Simulation summary

crystal; space group; case; method; remark; result; experiment
BaSrZr2O6; P4/mmm; -; SevenNet-0 (machine-learned potential); -; formation energy -3.25 eV atom⁻¹; -
CaZrCo4Si4; C2/m; -2.25% uniaxial strain along [010], other dimensions held; PBEsol; -; "mean nearest-neighbour distance 2.341 Å; distance from zirconium to the closest atom in its first coordination shell 2.867 Å; longest center-to-vertex distance in the Zr coordination polyhedron 3.069 Å"; -
CaMgF4; P4/mmm; -; HSE06; -; calculated electronic band gap 8.49 eV; -
CuPSe2; R3m; -; TPSS; doubtful; density of states within about 0.2 eV of the Fermi energy 0.096 states/eV per atom; -
TiWRuAl2; I4mm; under uniaxial strain of +2% in the [100] direction, other dimensions fixed; PBEsol; -; "density of states within about 0.2 eV of the Fermi energy 0.751 states/eV per atom; uniaxial stress (tension positive) 4.780 GPa"; -
Mg2SnSiN4; I-4; (001)-plane biaxial strain: +1%; PBEsol; -; "harmonic mean of the directional hole effective masses 1.024 mₑ; energy difference ΔE with respect to the unstrained lattice 1.013 meV/atom; average in-plane stress (tensile positive) 1.367 GPa"; -
ordered ZnS0.8Se0.2; R3m; -; PBE; -; formation energy -0.78 eV atom⁻¹; -
MgZn3Se2Te2; Pm; -; MACE-MPA-0 (machine-learned potential); -; softest optical mode frequency at q = 0 (negative if unstable) 46.41 1/cm; -
TiO2; P6222; -; PBE; -; "G_VRH 14.22 GPa; isotropic Young's modulus in the Voigt–Reuss–Hill (VRH) scheme 40.19 GPa; elastic stiffness constant C11 98.69 GPa; elastic stiffness constant C12 59.18 GPa; elastic stiffness constant C13 68.49 GPa"; TiO2 (tetragonal): shear modulus 113 GPa (293 K, polycrystal average from single-crystal data), Young's modulus 287 GPa (293 K, polycrystal average from single-crystal data)
CaRu2PAs; I4mm; -; MACE-MPA-0 (machine-learned potential); -; "G_VRH 50.39 GPa; isotropic Young's modulus in the Voigt–Reuss–Hill (VRH) scheme 128.4 GPa; elastic stiffness constant C11 213.3 GPa; elastic stiffness constant C12 68.87 GPa; elastic stiffness constant C13 50.34 GPa; elastic stiffness constant C33 122.5 GPa"; -
NbWO5; Amm2; -; PBE; -; formation energy -2.32 eV atom⁻¹; -
D022 NbPd3; -; -; PBEsol; -; "density ρ 11.45 g/cm^3; mean nearest-neighbour distance 2.741 Å; unit-cell parameter a 3.876 Å; unit-cell edge length c 7.961 Å; ⟨dNN⟩ (Nb site, 12-fold coordination) 2.766 Å"; a = 3.87, c = 7.96 Å (diffraction)
ScBCO; -; 2D slab; LDA; -; calculated direct band gap 0.312 eV; -
LiAgP2Se6; C2; -; PBEsol; -; electron effective mass m* 0.51 mₑ; -
C5Si; P3m1; (0001)-plane biaxial strain: -0.75%; r2SCAN; -; calculated electronic band gap 1.51 eV; -
MnCoNi6; P4/mmm; (001)-plane biaxial strain: +0.8%; PET-OMat-S (machine-learned potential); -; "energy difference ΔE with respect to the unstrained lattice 0.965 meV/atom; average in-plane stress (tensile positive) 1.716 GPa"; -